Within PBEsol, HInO2 in Pmn21 is found to have a calculated widest gap near the Fermi level of 1.985 eV and a calculated gap between filled and empty levels of 1.985 eV. As measured, it has an optical gap of 3.7 eV (at an unstated temperature, by diffuse reflectance, on a powder).
A neutral O-site vacancy in wurtzite magnesium monoxide (48-atom supercell) was studied in r2SCAN, where its calculated widest gap near the Fermi level equals 2.412 eV and its calculated gap between filled and empty levels equals 2.412 eV. Experiment gives undoped MgO (rocksalt, Fm-3m) a band gap of 7.5 eV (direct).